Calculated properties

As1 H8 Na2 O10 P1 (space group Pm, no. 6) (under an applied pressure of 3 GPa) was studied in revPBE, where its calculated lowest direct bandgap equals 4.930 eV.
Within PET-OMat-S (machine-learned potential), Al1 Ga1 N1 P1 (space group P3m1, no. 156) (ε_[0001] = +2%, uniaxial) (remark: without LO-TO splitting) is found to have a highest optical phonon frequency at Γ of 508 cm⁻¹.
Within DFT (PBEsol), Ca1 S2 Se1 Zn2 (space group Imm2, no. 44) is found to have an electron effective mass of 0.22 m0.
Within PET-MAD-S 1.6 (machine-learned potential), ordered In0.5Ga0.5As (space group P3m1, no. 156) (remark: without LO-TO splitting) is found to have a highest optical phonon frequency at Γ of 243 cm⁻¹.
Within r2SCAN meta-GGA, ordered Sc0.5Ga0.5N (space group P3m1, no. 156) (remark: without LO-TO splitting) is found to have a highest optical phonon frequency at Γ of 634 cm⁻¹.
O3 Ti1 Zn1 (space group Pna2_1, no. 33) (+3% equibiaxial strain in (001), other strain components zero) was studied in HSEsol, where its calculated band gap equals 4.4 eV. As measured, unstrained O3 Ti1 Zn1 (R-3) has a band gap of 3.1 eV.
Within GLLB-SC, CdF2 (space group P6222) is found to have an electron effective mass of 0.74 m0. As measured, CdF2 (Fm-3m) has an electron mass of 0.4 m_e.
Within DFT-LDA, Cu2 Li1 Ni1 (space group P4/mmm, no. 123) (at the lattice parameters of NiCu2Zn) is found to have a magnetic moment of 0.0 μB/atom.
3R-MoS2 (space group R3m, no. 160) (under an applied pressure of 1 GPa) was studied in GFN1-xTB (tight binding) (remark: doubtful: it relaxed to a cell whose proportions differ from the given one's by over 8%), where its volume equals 17 A^3/atom. In experiments on MoS2 (R3m) at ambient pressure, the volume is 17.61 Å³/atom (diffraction).
Within PET-OMat-S (machine-learned potential), Br6 Pb1 Rb2 Sr1 (space group P2_1/c, no. 14) is found to have a formation energy per atom of -1.8 eV per atom.
Within DFT (PBEsol), orthorhombic Ag2SO4 (space group Fddd, no. 70) ((100)-plane biaxial strain: -1%) is found to have a volume of 13 A^3/atom. In experiments on unstrained Ag2SO4 (Fddd), the volume is 13.40 Å³/atom (diffraction).
Within DFT (PBEsol), Au1 Nd1 Pb1 (space group P6_3mc, no. 186) is found to have a calculated density of 11.96 g cm⁻³, an avg. NN distance rNN of 2.942 Å, an a of 4.791 Å, a c of 7.661 Å and a Pb-site bond length averaged over the 3 nearest neighbours of 2.857 Å.
TaNbSb2 (space group Imm2) (-0.8% biaxial strain in the (100) plane) was studied in DFT (PBEsol), where its ΔE vs. the undeformed cell equals 1.246 meV per atom and its half-trace of the in-plane stress tensor (compression negative) equals -1.041 GPa.
AuAg3 (space group R-3m) was studied in PET-OMAD-S (machine-learned potential), where its volume equals 17 A^3/atom.
Within DFT (PBE), CoFe (space group R-3m) is found to have a magnetic moment of 2.1 μB/atom. When CoFe (CuZn type, Pm-3m) is measured, the saturation moment per atom is 2.35 μB (0 K, ordered state).
Within DFT (PBEsol), Hf1 O8 Si2 Zr1 (space group I-4m2, no. 119) is found to have a formation energy per atom of -3.2 eV per atom.
2H-GaP ((10-10)-plane biaxial strain: +1.6%) was studied in DFT-LDA, where its directional harmonic mean hole mass ⟨1/mh*⟩⁻¹ equals 0.200 m0. In experiments on unstrained GaP (F-43m), the hole mass is 0.6 m_e (weighted average).
B2 NbRu (space group Pm-3m) was studied in DFT (PBE), where its formation energy per atom equals -0.2 eV per atom.
Within DFT (PBE), Ge1 Ni2 Pd2 Si3 (space group Pm, no. 6) ((001)-plane biaxial strain: -0.5%) is found to have a calculated band gap of 0.0 eV.
Within DFT (PBEsol), WC-type MoN (space group P-6m2) (-1% uniaxial strain along [1-100]) is found to have a ⟨ε⊥⟩ of 0.230 %.
Within DFT (PBEsol), Cu1 Ga1 O8 W2 (space group P2, no. 3) is found to have a volume of 11 A^3/atom.
Within DFT (PBEsol), Co1 Li1 Sc2 (space group Fm-3m, no. 225) is found to have a calculated density of 4.044 g cm⁻³, an avg. NN distance rNN of 2.749 Å, an a of 6.349 Å and a Co-site bond length averaged over the 8 nearest neighbours of 2.749 Å.
Within DFT (PBE), Ag1 Ba1 Na1 Se4 Sn1 (space group C2, no. 5) (under an applied pressure of 2 GPa) is found to have an electron effective mass of 0.22 m0.
Within PBE+U, C2 Gd1 Rh1 (space group P4_1, no. 76) is found to have a volume of 14 A^3/atom.